Simulation summary

compound  symmetry  case  experiment  theory  mean atomic volume [Å³/atom]
Nb$_2$CoLaO$_7$Br  P4/mmm, #123  +0.75% biaxial strain in the (001) plane  -  PET-OMat-S (machine-learned potential)  15.6
SnGaLaCa  Amm2, #38  -  -  DFT-LDA  27.7
ZrMoWO8  Cm  -  -  DFT (PBEsol)  16.5
ZnTe  P6$_3$mc, #186  started as P63mc (form 1)  ZnTe (F-43m): volume = 28.22 Å³/atom (diffraction)  r2SCAN meta-GGA  28.6
Pt$_6$CoCr  P4mm, #99  -1% biaxial strain in the (001) plane  -  PET-OMat-S (machine-learned potential)  14.6
CdLi$_2$SiSe$_4$  Pmn2$_1$, #31  -  -  DFT (PBEsol)  23.7
RuAsSe  P2$_1$, #4  -  -  PET-OMAD-S (machine-learned potential)  17.4
PdTa$_4$  I4/m, #87  at 2.5 GPa  -  r2SCAN meta-GGA  17.2
Cu2C2N2TeSe  P3m1  -  -  r2SCAN meta-GGA  21.6
InAlPt  P4/nmm, #129  +0.75% uniaxial strain along [100]  -  HSE06 hybrid DFT  19.5
Cu2ZnGeTe4  Aem2  -  -  DFT (PBEsol)  26.7
MnCuO$_2$  P$\bar{1}$, #2  -  MnCuO2 (C2/m): volume = 11.38 Å³/atom (diffraction)  SevenNet-0 (machine-learned potential)  12.2